r²SCAN+rVV10 run on BaNiO2 (Cmcm, no. 63) (remark: without LO-TO splitting) finished: highest phonon wavenumber at q = 0 (without LO–TO splitting) = 609 cm-1
r2SCAN meta-GGA run on Sr2TiGeO6 (P4/mmm, no. 123) (remark: without LO-TO splitting) finished: highest phonon wavenumber at q = 0 (without LO–TO splitting) = 754 cm-1
DFT (PBEsol) run on Li3Sr2Cl7 (C2/m, no. 12) (remark: without LO-TO splitting) finished: highest phonon wavenumber at q = 0 (without LO–TO splitting) = 383 cm-1
HSE06 hybrid DFT run on CaF2 (Fm-3m) (remark: without LO-TO splitting) finished: highest phonon wavenumber at q = 0 (without LO–TO splitting) = 318 cm-1 [observed: highest zone-centre phonon 320 cm⁻¹ (fluorite, Raman spectroscopy)]
r2SCAN meta-GGA run on Cs2Na3(CN2)2(N3) (Fmm2, no. 42) (remark: without LO-TO splitting) finished: highest phonon wavenumber at q = 0 (without LO–TO splitting) = 2148 cm-1
r²SCAN+rVV10 run on KSbTe2 (C2/c, no. 15) (remark: without LO-TO splitting) finished: highest phonon wavenumber at q = 0 (without LO–TO splitting) = 169 cm-1
r²SCAN+rVV10 run on Bi2GeTe4 (R-3m, no. 166) (remark: without LO-TO splitting) finished: highest phonon wavenumber at q = 0 (without LO–TO splitting) = 154 cm-1 [observed: highest zone-centre phonon 159.8 cm⁻¹ (single crystal, 4 K, Raman scattering)]
r2SCAN meta-GGA run on magnesium cyanamide (R-3m, no. 166) (remark: without LO-TO splitting) finished: highest phonon wavenumber at q = 0 (without LO–TO splitting) = 2140 cm-1
r2SCAN meta-GGA run on Cs3GaWO6 (Cmc21) (remark: without LO-TO splitting) finished: highest phonon wavenumber at q = 0 (without LO–TO splitting) = 940 cm-1
r²SCAN+rVV10 run on K2ZnTe2 (Ibam, no. 72) (remark: without LO-TO splitting) finished: highest phonon wavenumber at q = 0 (without LO–TO splitting) = 190 cm-1
r2SCAN meta-GGA run on K3Be2(N3)N2 (Aea2, no. 41) (remark: without LO-TO splitting) finished: highest phonon wavenumber at q = 0 (without LO–TO splitting) = 2130 cm-1
r²SCAN+rVV10 run on RbCl5 (Cm, no. 8) (remark: without LO-TO splitting) finished: highest phonon wavenumber at q = 0 (without LO–TO splitting) = 457 cm-1
r²SCAN+rVV10 run on wurtzite MgTe (P63mc) (remark: without LO-TO splitting) finished: highest phonon wavenumber at q = 0 (without LO–TO splitting) = 268 cm-1
r2SCAN meta-GGA run on RbTaMoO6 (Cc, no. 9) (remark: without LO-TO splitting) finished: highest phonon wavenumber at q = 0 (without LO–TO splitting) = 957 cm-1
r²SCAN+rVV10 run on NaAlSiO4 (Pc, no. 7) (remark: without LO-TO splitting) finished: highest phonon wavenumber at q = 0 (without LO–TO splitting) = 1070 cm-1
r2SCAN meta-GGA run on TaOCl3 (P42/mnm, no. 136) (remark: without LO-TO splitting) finished: highest phonon wavenumber at q = 0 (without LO–TO splitting) = 458 cm-1
r2SCAN meta-GGA run on HgCd(SCN)4 (I-4) (remark: without LO-TO splitting) finished: highest phonon wavenumber at q = 0 (without LO–TO splitting) = 2202 cm-1 [observed: highest zone-centre phonon 2120 cm⁻¹ (FTIR absorption)]
r2SCAN meta-GGA run on KTaF6 (P42/mcm) (remark: without LO-TO splitting) finished: highest phonon wavenumber at q = 0 (without LO–TO splitting) = 693 cm-1
r²SCAN+rVV10 run on Au3AsSe3 (R3c, no. 161) (remark: without LO-TO splitting) finished: highest phonon wavenumber at q = 0 (without LO–TO splitting) = 248 cm-1
r2SCAN meta-GGA run on Be7SiN6 (Pc) (remark: without LO-TO splitting) finished: highest phonon wavenumber at q = 0 (without LO–TO splitting) = 1076 cm-1
r2SCAN meta-GGA run on K2CO2(CO3) (Amm2, no. 38) (remark: without LO-TO splitting) finished: highest phonon wavenumber at q = 0 (without LO–TO splitting) = 2402 cm-1
r²SCAN+rVV10 run on SrSnP2Se6 (P21, no. 4) (remark: without LO-TO splitting) finished: highest phonon wavenumber at q = 0 (without LO–TO splitting) = 478 cm-1
r2SCAN meta-GGA run on Hf2SiO6 (Imm2) (remark: without LO-TO splitting) finished: highest phonon wavenumber at q = 0 (without LO–TO splitting) = 902 cm-1
r²SCAN+rVV10 run on Be3B2C4N4 (C2) (remark: without LO-TO splitting) finished: highest phonon wavenumber at q = 0 (without LO–TO splitting) = 2021 cm-1